With PBE+SOC, we obtain for a (001) film of gold (~12 Å thick, outermost Au replaced by Ta) a work function of 4.76 eV. Calculations on a sheet of Bi$_2$Sb$_4$Te$_9$ (C2/m) (1L) with PBEsol+D3 yield an electron affinity (EA) of 4.09 eV. Calculations on a (010)-oriented surface of HfSnO$_4$ (hafnium tin oxide) (P2$_1$/m) (film 3.5 angstroms in thickness) with DFT (PBEsol) yield a mean nearest-neighbor separation of 1.983 Å, an extent of the slab's atomic coordinates along the surface normal of 2.899 Å and a shortest interatomic distance d$_{min}$ of 1.936 Å. Calculations on a (11-20)-oriented surface of Ga$_2$AsSb (P3m1) (film 8.4 angstroms in thickness) with MACE-MPA-0 (machine-learned potential) yield a surface formation energy of 0.38 J/m^2. With hybrid DFT (HSE06), we obtain for a sheet of SnPtS$_4$ (tin platinum sulfide) (C2/m) (3-layer) a theoretical energy gap of 1.74 eV. With MACE-MPA-0 (machine-learned potential), we obtain for NbSi$_6$C$_7$ (R3m) a bulk modulus B of 204 GPa. Calculations on a (010)-oriented surface of Al$_2$GaAs$_3$ (aluminum gallium arsenide) (Imm2) (film 18.3 angstroms in thickness) with DFT (PBEsol) yield an E$_{vac}$ − E$_{VBM}$ of 5.16 eV. With DFT (r2SCAN), we obtain for Pb$_{\mathrm{In}}$ (site 4 of 4) in Pd$_2$In$_2$Bi intermetallic (P3m1) (8.33% Pb doping) a density of states N(E) averaged over approximately E$_F$ ± 0.4 eV of 0.392 states/eV per atom. Calculations on Mn$_3$Fe$_3$Si$_2$ (manganese iron silicide) (P-6m2) with TPSS yield a density of states N(E) averaged over approximately E$_F$ ± 0.4 eV of 0.928 states/eV per atom, a DOS spin polarization near E$_F$ of -6.67 % and a maximum local spin moment of 1.520 μ_B. Calculations on Ca$_2$Al$_7$GaO$_{14}$ (calcium aluminum gallium oxide) (P1) with MACE-MPA-0+D3(BJ) (machine-learned potential) yield a Voigt–Reuss–Hill shear modulus of 43.74 GPa, a VRH Young's modulus of 116.0 GPa, a frequency of the highest optical mode at Γ in the computed cell of 903.4 1/cm, an excess enthalpy over a mechanical mixture of C2/c CaGa$_4$O$_7$ and C2/c CaAl$_4$O$_7$ of 1.013 meV/atom, a ν (Hill average) of 0.326 and a longitudinal wave speed c$_L$ in a polycrystal of 7.440 km s⁻¹. In the lab, SrCuO2 (Cmcm) shows a = 3.58, b = 16.33, c = 3.92 Å (on the paper's own axes). Calculations on SrCuO2 (Cmcm) with DFT (PBE) yield a lattice parameter a of 3.656 Å, a lattice parameter b of 16.27 Å and a c lattice constant of 3.983 Å. With DFT (PBE), we obtain for a neutral Hf vacancy (site 2 of 2) in Hf3ZrS8 (C2/m) (24-atom cell) (remark: doubtful: the moment doesn't fit the electron count, so bands are partly filled on this k-mesh) a net spin magnetic moment per cell of 0.846 μ_B and a maximum local spin moment of 0.188 μ_B. In experiments on MgO (Fm-3m), the electron affinity is 1.2 eV. With HSE06@PBE, we obtain for the (10-10) surface of wurtzite MgO (P63mc) (8.6 Å film) an electron affinity (EA) of 2.28 eV. Calculations on a (010) film of nickel monosilicide (thickness ≈ 10 Å) with DFT (PBE) yield a density of states N(E) averaged over approximately E$_F$ ± 0.2 eV of 0.354 states/eV per atom. With PBE+D3(BJ), we obtain for SSb2SeTe (No. 160) a theoretical energy gap of 0.40 eV. When undoped InS (orthorhombic, Pnnm) is measured, the band gap is 2.11 eV (single crystal, 10 K, optical absorption). Calculations on neutral S$_{\mathrm{i}}$ in indium monosulfide (C2/m) (36-atom supercell at +1% (001) epitaxial strain) with PBE+D3(BJ) yield a theoretical largest energy gap near the Fermi level of 0.801 eV and a theoretical energy gap between occupied and unoccupied states of 0.801 eV. Calculations on the (110) surface of zinc-blende CdS (F-43m) (8.3 Å film) with WC yield a surface formation energy of 0.47 J/m^2. Calculations on Sn$_2$GeSi (P3m1) with DFT (PBE) yield a Voigt–Reuss–Hill shear modulus of 27.21 GPa, a VRH Young's modulus of 68.19 GPa, a C$_{11}$ of 80.79 GPa, a C$_{12}$ of 30.31 GPa and a C$_{13}$ of 22.33 GPa. Calculations on N substituting for C (next to 1 Nb and 3 Si) in NbSi2C3 (P3m1) (1 in 12) with DFT (PBEsol) yield a density of states N(E) averaged over approximately E$_F$ ± 0.4 eV of 0.366 states/eV per atom. Calculations on neutral Se$_{\mathrm{Pt}}$ in 1T-platinum diselenide (P-3m1) (27-atom supercell, Pt-rich conditions) with PBE+D3(BJ) yield a formation energy of 2.20 eV. With SCAN, we obtain for Ag4CaCdN2I2 (I4/mmm) (remark: doubtful: it includes the strain energy of another functional's geometry) a formation enthalpy of -0.02 eV per atom. Calculations on HfZrCrN$_3$ (hafnium zirconium chromium nitride) (I4mm) with DFT (PBE) yield a volume per atom of 11.2 Å³ per atom. Calculations on a (100)-oriented surface of InAgTe$_2$ (indium silver telluride) (P-42$_1$m) (film 7.3 angstroms in thickness) with DFT (PBEsol) yield an electron affinity (EA) of 4.28 eV. With DFT (PBEsol), we obtain for tantalum arsenide (I4$_1$md) a formation enthalpy of -0.59 eV per atom. Calculations on a neutral Si vacancy in FeB-type TiSi (Pnma) (32-atom cell, Si-rich) with DFT (PBEsol) yield a formation energy of 3.03 eV. With DFT (PBE), we obtain for a (11-20)-oriented surface of In$_2$GaAlP$_4$ (indium gallium aluminum phosphide) (P3m1) (film 4.0 angstroms in thickness) an E$_{vac}$ − E$_{VBM}$ of 5.73 eV. Calculations on ZnGe2O5 (Cmcm) with SevenNet-l3i5 (machine-learned potential) yield a bulk modulus B of 166 GPa. With DFT (PBE), we obtain for MgCd2STe2 (I-4m2) a lattice parameter a of 4.498 Å and a c lattice constant of 18.96 Å. With DFT (PBE), we obtain for Na$_{\mathrm{Zr}}$ (site 1 of 2) in HfZr$_2$TiSi$_4$ (hafnium zirconium titanium silicide) (Pm) (substitution level 1/8) a density of states N(E) averaged over approximately E$_F$ ± 0.4 eV of 0.401 states/eV per atom. Calculations on Al$_2$B$_2$PN$_3$ (P-6m2) with DFT (r2SCAN) (remark: doubtful: it includes the strain energy of another functional's geometry) yield an excess enthalpy over a mechanical mixture of P-6m2 AlBN$_2$ and P-6m2 AlBP$_2$ of 1243 meV/atom. Calculations on PtBiSb (platinum bismuth antimonide) (R3) with DFT (r2SCAN) yield a lattice parameter a of 9.382 Å and a c lattice constant of 11.52 Å. Calculations on a (100)-oriented surface of RuCoNiCu intermetallic (I-4m2) (film 3.6 angstroms in thickness) with DFT (PBEsol) yield an E$_{vac}$ − E$_{VBM}$ of 4.85 eV.